Simulation summary

formula, space group, system, method, remark, mean electron mass [m_e], experimental value
ordered Sc0.5Al0.5N, R3m, uniaxially strained by -1.6% along [1-100], DFT-PBEsol, doubtful, 1.77, -
PbGe3O8, Immm, -, DFT-PBEsol, -, 0.15, -
PbHCl, P4/nmm, -, DFT-PBEsol, doubtful, 0.24, -
tin dioxide (SnO2), I-42d, -, DFT-PBEsol, -, 0.50, SnO2 (P42/mnm): electron mass = 0.3 m_e (density-of-states)
3R-copper indium oxide, -, -, DFT-PBEsol, -, 0.51, -
ordered LiI0.875Cl0.125, Fm-3m, -, DFT-PBEsol, -, 0.40, -
wurtzite cadmium sulfide, -, -, r2SCAN+D3(BJ), -, 0.16, electron mass = 0.2 m_e (300 K)
ordered CdS0.5Se0.5, P-4m2, uniaxially strained by +1% along [001], GLLB-SC, -, 0.13, -
ordered Sc0.5Ga0.5N, R-3m, in the unit cell of ScInN2, DFT-PBEsol, -, 0.53, -
ordered In0.5Al0.5P, P3m1, under biaxial strain of +0.8% in the (0001) plane, GLLB-SC, -, 0.37, -
O3-NaRhO2, R-3m, -, DFT-PBEsol, -, 0.85, -
zinc-blende SiGe, F-43m, at 2 GPa, DFT (LDA), -, 0.26, -
sphalerite (zinc sulfide), -, under biaxial strain of +1.6% in the (001) plane, DFT (LDA), -, 0.16, "unstrained ZnS (cubic, F-43m): electron mass = 0.34 m_e"
zinc-blende ZnSe, F-43m, -, LAK, -, 0.14, electron mass = 0.13 m_e
AlGaO3, R3m, -, PBE+D3(BJ), -, 0.31, -
hexagonal diamond silicon, P63/mmc, -, revPBE, -, 0.28, Si (phase not stated): electron mass = 0.19 m_e (lowest value of the anisotropic mass)
Cd2CaP2, P-3m1, in the unit cell of CaZn2P2, r2SCAN+D3(BJ), -, 0.48, -
delafossite copper gallium oxide, -, uniaxially strained by +3.6% along [0001], DFT-PBEsol, -, 0.43, -
2H-tin disulfide, -, under biaxial strain of +1% in the (0001) plane, r2SCAN+D3(BJ), -, 0.43, -
NaPCO, R3m, -, DFT (r2SCAN), -, 1.42, -
AlIn2As2Sb, I-4m2, -, DFT (r2SCAN), -, 0.04, -
scandium bromide (ScBr3), Pm-3m, -, AM05, doubtful, 0.66, -
ScInN2, P3m1, -, DFT-PBEsol, -, 0.20, -
α-gallium oxide, -, -, DFT (r2SCAN), -, 0.25, "Ga2O3 (alpha (corundum, rhombohedral), R-3c): electron mass = 0.316 m_e (film, along c, infrared ellipsometry)"